Computed values

In experiments on VPt3 (phase not stated), the ordered moment is 1 μB (for V, 1.7 K, atomically ordered). At the r2SCAN+rVV10 level, Cu3Au-type VPt3 shows an average DOS within approximately ±0.2 eV of the Fermi level of 0.947 states/eV per atom, an average band velocity magnitude at EF of 2.936 10⁵ m/s, a spin polarization near EF of 63.57 % and a maximum atom-resolved spin moment of 1.675 μB. At the PBEsol level, MgPbP2O8 (C2/m) shows a lowest ω_opt(Γ) (< 0 if imaginary) of 98.98 1/cm. According to PBEsol, MgLaMn2Al (#119) has a lowest ω_opt(Γ) (< 0 if imaginary) of 128.1 1/cm. At the HSE06 level, HfTiTa2Ge2 (#107) shows an atomic volume of 17.7 Å^3/atom. According to LDA, Cs2SnI3Br (#107) (remark: without LO-TO splitting) has a highest optical phonon frequency at Γ of 128 1/cm. According to r2SCAN+SOC, HfPtS2Se2 (#164) has a calculated Eg (direct) of 1.175 eV. According to RS-DDH, AlBAs2 (P-4m2) (-1.5% biaxial strain in the (001) plane) has a calculated Eg (direct) of 1.204 eV. As measured, TiPt (Pmma) has a = 4.55 Å (powder, X-ray diffraction, on the paper's own axes). According to r²SCAN, B19 TiPt (under uniaxial strain of +1.5% in the [001] direction) has an a of 4.572 Å, a unit cell dimension b of 2.757 Å, a unit cell dimension c of 4.926 Å, a calculated density of 12.99 g/cm^3, an average nearest-neighbor distance ⟨dNN⟩ of 2.728 Å and a smallest first-neighbour distance of titanium of 2.728 Å. According to OFR2, ZrAuCu4 (#216) has a formation energy of -0.29 eV atom⁻¹. According to r²SCAN, TiNi2P2 (#164) (remark: doubtful: the average over energy may be far from the value at the Fermi level itself, and can even change the other way) has an average DOS within approximately ±0.2 eV of the Fermi level of 0.765 states/eV per atom. At the rev-vdW-DF2 level, Mg6Al2N (#225) shows a calculated Eg of 0.00 eV. At the r²SCAN level, YAuOS (#67) shows an electron band mass of 1.60 m₀. According to r²SCAN, Sn5Pb3Si2 (#8) has a calculated density of 6.291 g/cm^3, an average nearest-neighbor distance ⟨dNN⟩ of 2.730 Å, an a of 15.09 Å, a unit cell dimension b of 4.531 Å, a unit cell dimension c of 11.22 Å and a lattice angle β of the conventional cell of 119.0 °. At the LDA level, AlCl3 (R-3) (at 3 GPa) shows a lowest ω_opt(Γ) (< 0 if imaginary) of 133.7 1/cm. At the r²SCAN level, Mn2FeRu (Pmm2) (at 4 GPa) shows an a of 2.544 Å, a unit cell dimension b of 3.973 Å, a unit cell dimension c of 4.349 Å, a calculated density of 10.08 g/cm^3, an average nearest-neighbor distance ⟨dNN⟩ of 2.448 Å and an average of the 12 shortest interatomic distances from the Ru site of 2.506 Å. At the PET-OMat-S (machine-learned potential) level, MgSnO3 (P21/m) (-2.4% uniaxial strain along [010], other dimensions held) shows a strain-induced change in total energy of 5.806 meV per atom and a uniaxial stress σ (positive in tension) of -5.804 GPa. At the HSE06 level, Ba2Ag2S3O (#69) (remark: doubtful: the cell and its end members may not have kept one structure) shows a mixing energy relative to BaAgO2 and BaAgS2 in the P4/mmm structure of 88.18 meV per atom. According to PBEsol, NbPtTl (#216) (remark: doubtful) has an average ε∞ of 27.91 and a long-wavelength index of refraction (isotropic average) of 5.283. At the PBEsol level, Cd4SSe2Te (#160) (+1% (10-10) biaxial strain) shows a lowest ω_opt(Γ) (< 0 if imaginary) of 24.30 1/cm. Experiment gives SrSe (Fm-3m) a volume of 30.23 Å³/atom (diffraction). According to AM05, rocksalt strontium monoselenide (#225) has an atomic volume of 30.2 Å^3/atom. According to r²SCAN, alpha-tin(II) sulfide (pressure: 3 GPa) has a longest Sn–neighbour distance in the first coordination sphere of 2.638 Å and a dilatation ΔV/V of -8.655 %. Measurements on Se (trigonal, P3121) at ambient pressure find a highest zone-centre phonon of 29.5 meV, or 238 cm⁻¹ (A1 mode, Raman). At the rVV10 level, Se (C2/m) (at 2 GPa) (remark: without LO-TO splitting) shows a highest optical phonon frequency at Γ of 187 1/cm. According to PBEsol, SrZn2O3 (Immm) has a longest Sr–neighbour distance in the first coordination sphere of 2.693 Å. At the optB88-vdW level, Bi2Sn2O7 (C2/m) (at 12 GPa) shows an atomic volume of 13.1 Å^3/atom. At the r²SCAN level, Ba2ZrGeO6 (#225) shows a lowest ω_opt(Γ) (< 0 if imaginary) of 132.0 1/cm. According to LDA, CuAl2-type In2Cu ([001]–[100] shear strain: +4.5%) has a calculated Eg of 0.00 eV. According to PBEsol, Ga4As2BiP (#82) (+1.6% (110) biaxial strain) has a lowest ω_opt(Γ) (< 0 if imaginary) of 60.00 1/cm. According to r2SCAN+rVV10, RhAgTe4 (P2/m) has a calculated Eg of 0.00 eV. At the r²SCAN level, Ni4AgAl5 (#123) shows an a of 2.860 Å, a unit cell dimension c of 15.42 Å, a calculated density of 6.286 g/cm^3 and an average nearest-neighbor distance ⟨dNN⟩ of 2.507 Å. At the PBEsol level, Sc2GaAlN4 (#123) shows an electron band mass of 0.29 m₀. At the SG4 level, Cd2Ge2AsP3 (#5) (under uniaxial strain of +1% in the [100] direction) shows a calculated Eg of 0.60 eV. At the PBEsol level, NbSiAs (#129) (-3% biaxial (110) strain at constant perpendicular cell length) shows an electron-phonon coupling constant λ of 0.175 and an electron mean free path at 300 K of 14.56 nm.